DFT results

YSc3Al2N6 (P-3m1), neutral N vacancy (next to 3 Al and 3 Y), 48-atom cell, chemical potentials of the pure elements by MACE-MPA-0 (machine-learned potential) → E_form 2.82 eV
Al4CO4 (Cmc21), Al-site Pd (site 2 of 3), sublattice concentration 1/24 by r2SCAN+rVV10 → total spin magnetic moment of the cell 1 μ_B, maximum atom-resolved spin moment 0.587 μ_B
La2Ni4GeSi3 (P-4m2), neutral La vacancy, 30-atom simulation cell by HSE06 hybrid DFT → electronic DOS in a window of about ±0.4 eV centered on the Fermi energy 0.432 states/eV per atom
TiV3 (Fm-3m), neutral V vacancy (next to 4 Ti and 4 V), 32-atom cell, V-rich by PET-OMAD-S (machine-learned potential) → E_form 0.90 eV
ilmenite-type ZnSnO3 (R-3), Sn-site Ta, dopant: Ta, 12.5% by HSE06 hybrid DFT → calculated largest energy gap near the Fermi level 3.291 eV, calculated E_LUMO − E_HOMO 0.000 eV [observed: undoped ZnSnO3 (R-3): optical gap 3.7 eV (at an unstated temperature, by optical absorption)]
BaSr3Sb2O (I4mm) by BLYP+D3 → harmonic average of the effective mass of holes over crystal directions 0.263 m_e
BaAg2Te2 (Pnma), (010) surface, 6.9 Å film by HISS → calculated VBM–CBM gap 1.75 eV
(010) Ag2CdSiS3Se surface (Cm), 7.8 Å thick by MS0 → valence band maximum below the vacuum level 6.16 eV
Ag2CdSnS4 (Pm), neutral Ag self-interstitial, 32-atom cell, chemical potentials of the pure elements by optB86b-vdW (remark: doubtful: it includes the strain energy of another functional's geometry) → E_form 0.53 eV
AlB2P2As (C2) by HSE06 hybrid DFT → average volume per atom 14.9 Å³ per atom
(001) Sc2InN surface (Cmcm), 9.0 Å thick by HSE06 hybrid DFT → electronic DOS in a window of about ±0.2 eV centered on the Fermi energy 0.373 states/eV per atom
NbI3Br (C2/m) by HSE06+D3 → density 5.130 g/cm3, avg. NN distance rNN 2.677 Å, cell parameter a 13.35 Å, unit cell dimension b 7.528 Å, length of lattice vector c 9.444 Å, interaxial angle β in the conventional cell 131.0 °
(100) ScSeS surface (P-1), 14.9 Å thick by SOGGA → valence band maximum below the vacuum level 4.60 eV
Ag2SnSe3 (Fdd2) by MACE-MPA-0 (machine-learned potential) → formation energy -0.26 eV per atom
(010) CsSnF2Br surface (Cm), 7.1 Å thick by DFT (PBEsol) → surface energy per unit area 0.10 J/m2
NbRh3 (Pm-3m) by SevenNet-l3i5 (machine-learned potential) → average volume per atom 14.9 Å³ per atom [observed: volume 14.34 Å³/atom (diffraction)]